SrPd2P2 in I4/mmm
functional: r²SCAN
upper limit of the phonon spectrum: 386 cm^-1
first moment of the normalized phonon density of states: 163 cm^-1
θ<sub>D</sub> (from mean phonon frequency): 312 K
largest phonon band gap: 65 cm^-1
zero-point vibrational energy (ZPVE): 30.3 meV per atom
heat capacity per unit mass at constant volume and 298 K: 0.323 J/g·K
measured: Debye temperature 302 K (single crystal, calorimetric, relaxation calorimetry)

WMo<sub>2</sub>Se<sub>6</sub> in P-6m2, No. 187
functional: r2SCAN+rVV10
V/N: 21 A^3/atom

α-Hg<sub>3</sub>S<sub>2</sub>Cl<sub>2</sub> in I2<sub>1</sub>3, No. 199
functional: r2SCAN+rVV10
upper limit of the phonon spectrum: 321 cm^-1
highest zone-center longitudinal optical phonon frequency: 321 cm^-1
first moment of the normalized phonon density of states: 142 cm^-1
θ<sub>D</sub> (from mean phonon frequency): 272 K
largest phonon band gap: 98 cm^-1
zero-point vibrational energy (ZPVE): 26.4 meV per atom

La<sub>3</sub>AgO<sub>6</sub> in P2/m, No. 10, electron transport
functional: HSE06 + SOC
S at carrier concentration 1e+18 cm⁻³ and T = 300 K: -586 uV/K
S at carrier concentration 1e+19 cm⁻³ and T = 300 K: -389 uV/K
S at carrier concentration 1e+20 cm⁻³ and T = 300 K: -200 uV/K
S at carrier concentration 1e+21 cm⁻³ and T = 300 K: -49 uV/K

BiScS3 in R3c
functional: r2SCAN + SOC
remark: The undoped crystal's own electrons and holes change the coefficient by 10 μV/K or more up to 10¹⁸ per cm³ at 900 K, and the second set's often at heavier doping and lower temperature too. Those values hang on the gap, and on giving electrons and holes the same relaxation time. r2SCAN usually makes a gap too narrow. HSE06 gives these bands a gap of 1.61 eV
intrinsic Seebeck coefficient at 600 K: 108 uV/K
intrinsic Seebeck coefficient at 900 K: 133 uV/K

BaCaFeN<sub>2</sub> in C2/m, No. 12
functional: r²SCAN
rms displacement of Ba along the a axis at 298 K: 0.094 Å
rms vibrational amplitude of Ba in the b direction at 298 K: 0.091 Å
rms displacement of Ba along c at 298 K: 0.100 Å
rms displacement of Ca along the a axis at 298 K: 0.092 Å
rms vibrational amplitude of Ca in the b direction at 298 K: 0.091 Å
rms displacement of Ca along c at 298 K: 0.098 Å

InGeTe<sub>3</sub> in R-3, No. 148
functional: r2SCAN + SOC
remark: The undoped crystal's own electrons and holes change the coefficient by 10 μV/K or more up to 10¹⁹ per cm³ at 900 K, and the second set's often at heavier doping and lower temperature too. Those values hang on the gap, and on giving electrons and holes the same relaxation time. r2SCAN usually makes a gap too narrow. HSE06 gives these bands a gap of 0.95 eV
intrinsic Seebeck coefficient along the a axis at 600 K: -27 uV/K
intrinsic Seebeck coefficient along the a axis at 900 K: -103 uV/K
undoped c-axis Seebeck coefficient at 600 K: -548 uV/K
undoped c-axis Seebeck coefficient at 900 K: -299 uV/K

CdBeS<sub>2</sub> in Pna2<sub>1</sub>, No. 33, at 300 kelvin
functional: r²SCAN
median mean free path Λ of thermal energy carriers: 240 nm
median group velocity v<sub>g</sub> of the heat carriers: 2.6 km/s
median lifetime of heat-carrying phonons: 68 ps

CaZnOS in P63mc
functional: r²SCAN
mean energy of the longitudinal polar phonons: 51 meV

BaCa(CO3)2 in P21/m, holes
functional: r2SCAN + SOC
S at carrier concentration 1e+18 cm⁻³ and T = 600 K: 727 uV/K
S at carrier concentration 1e+19 cm⁻³ and T = 600 K: 529 uV/K
S at carrier concentration 1e+20 cm⁻³ and T = 600 K: 332 uV/K
S at carrier concentration 1e+21 cm⁻³ and T = 600 K: 146 uV/K

Y<sub>2</sub>ZnS<sub>4</sub> in Pnma, No. 62, hole transport
functional: r2SCAN + SOC
S at carrier concentration 1e+18 cm⁻³ and T = 600 K: 627 uV/K
S at carrier concentration 1e+19 cm⁻³ and T = 600 K: 430 uV/K
S at carrier concentration 1e+20 cm⁻³ and T = 600 K: 242 uV/K
S at carrier concentration 1e+21 cm⁻³ and T = 600 K: 87 uV/K

LaAgSb2 in P4/nmm
functional: r²SCAN
ρ<sub>a</sub>(300 K): 20 μΩ-cm
ρ (I ∥ c) at room temperature: 420 μΩ-cm

Bi<sub>2</sub>MgTe<sub>4</sub> in R-3m, No. 166, electron transport
functional: HSE06 + SOC
S at carrier concentration 1e+18 cm⁻³ and T = 300 K: -324 uV/K
S at carrier concentration 1e+19 cm⁻³ and T = 300 K: -153 uV/K
S at carrier concentration 1e+20 cm⁻³ and T = 300 K: -44 uV/K

Cu<sub>2</sub>InAlSe<sub>4</sub> in I-42m, No. 121, electron transport
functional: r2SCAN + SOC
remark: The undoped crystal's own electrons and holes change the coefficient by 10 μV/K or more up to 10¹⁸ per cm³ at 600 K and up to 10¹⁹ at 900 K, and the second set's often at heavier doping and lower temperature too. Those values hang on the gap, and on giving electrons and holes the same relaxation time. r2SCAN usually makes a gap too narrow. HSE06 gives these bands a gap of 1.14 eV
maximum PF/τ at room temperature: 1.4 ×10¹⁰ W/(m K² s)
maximum PF/τ at 600 K: 6.6 ×10¹⁰ W/(m K² s)
maximum PF/τ at 900 K: 16 ×10¹⁰ W/(m K² s)

RhTe6Br3 in R-3c, at 300 K
functional: r2SCAN+rVV10
median speed of the phonons responsible for heat conduction along the hardest heat-flow direction: 0.94 km/s
median relaxation time of heat-carrying phonons along the lowest-κ direction: 20 ps

Mg3Al14O24 in Cm
functional: r²SCAN
remark: without LO-TO splitting
highest optical phonon frequency at Γ: 878 cm^-1

NpOCl4 in I4/m, at 300 K
functional: r2SCAN+rVV10
median phonon group velocity (heat-carrying modes, κ<sub>max</sub> direction): 4.5 km/s
median heat-carrier lifetime in the most thermally conductive direction: 2.9 ps

chalcopyrite AgInS<sub>2</sub>
functional: r²SCAN
remark: signs depend on the cell's orientation
Pockels tensor component r<sub>41</sub>: -3.50 pm/V
Pockels tensor component r<sub>63</sub>: -3.49 pm/V

NbVO<sub>4</sub> in C2/m, No. 12, at 600 kelvin
functional: r2SCAN+U
median mean free path Λ of thermal energy carriers: 20 nm
median group velocity v<sub>g</sub> of the heat carriers: 3.5 km/s
median lifetime of heat-carrying phonons: 4.7 ps

YAgSn<sub>2</sub>Se<sub>4</sub> in P2/m, No. 10
functional: HSE06 + SOC
intrinsic Seebeck coefficient along the direction of highest electrical conductivity at 600 K: -308 uV/K
intrinsic Seebeck coefficient along the direction of highest electrical conductivity at 900 K: -197 uV/K
thermopower S at 600 K (undoped, direction of second-highest electrical conductivity): 405 uV/K
thermopower S at 900 K (undoped, direction of second-highest electrical conductivity): 318 uV/K
thermopower S at 600 K (undoped, direction of third-highest electrical conductivity): 372 uV/K
thermopower S at 900 K (undoped, direction of third-highest electrical conductivity): 354 uV/K

tetragonal CsN3 in I4/mcm, electrons
functional: r2SCAN + SOC
maximum power factor per unit relaxation time (PF/τ) for Seebeck magnitudes ≥ 100 μV/K at room temperature: 15 ×10¹⁰ W/(m K² s)

Cs<sub>2</sub>LiVS<sub>4</sub> in Fddd, No. 70, at 300 kelvin
functional: r2SCAN+rVV10
median speed of the phonons responsible for heat conduction along the hardest heat-flow direction: 1.1 km/s
median relaxation time of heat-carrying phonons along the lowest-κ direction: 5.8 ps

α-V<sub>2</sub>O<sub>5</sub>
functional: r2SCAN+rVV10
wavenumber shift per unit pressure of the highest-lying mode: -10.0 cm-1/GPa
Grueneisen coefficient of the highest-lying vibrational mode: -0.47
minimum mode Grüneisen parameter for frequencies at or above 50 cm-1: -1.0
incompressibility: 48 GPa
measured: bulk modulus 50 GPa

NaMnSi<sub>2</sub>O<sub>6</sub> in C2/c, No. 15
functional: r2SCAN+U
net magnetization: 0.4 μ_B/atom